{"formula": "Ti6Al2O", "sg": "Fm-3m", "xc": "MS-PBEl", "theoretical VBM–CBM gap [eV]": 0.0}
{"formula": "ordered NaBeAs0.25P0.75", "sg": "I4mm", "case": "at 9 GPa", "xc": "evGW@r2SCAN", "theoretical VBM–CBM gap [eV]": 2.6}
{"formula": "ZnCN2", "sg": "R-3m", "case": "-2.4% biaxial strain in the (11-20) plane, other dimensions held", "lab value": "unstrained ZnCN2 (I-42d): band gap = 4.32 eV (indirect gap)", "xc": "r2SCAN", "theoretical VBM–CBM gap [eV]": 2.5}
{"formula": "BiSeCl", "sg": "P3m1", "xc": "HSE03", "theoretical VBM–CBM gap [eV]": 1.8}
{"formula": "Na4Cl3Br", "sg": "Pm-3m", "xc": "DD-RSH-CAM", "theoretical VBM–CBM gap [eV]": 8.4}
{"formula": "ordered Al2S2Te0.5Se0.5", "sg": "Cm", "case": "-4.5% biaxial strain in the (100) plane, other dimensions held", "xc": "HSE06+D3(BJ)", "theoretical VBM–CBM gap [eV]": 0.8}
{"formula": "Ta3Ru4Cu", "sg": "Pmmm", "case": "+4.5% uniaxial strain along [001]", "xc": "WC", "theoretical VBM–CBM gap [eV]": 0.0}
{"formula": "Ga2AlAs3", "sg": "C222_1", "xc": "HSE06", "theoretical VBM–CBM gap [eV]": 1.8}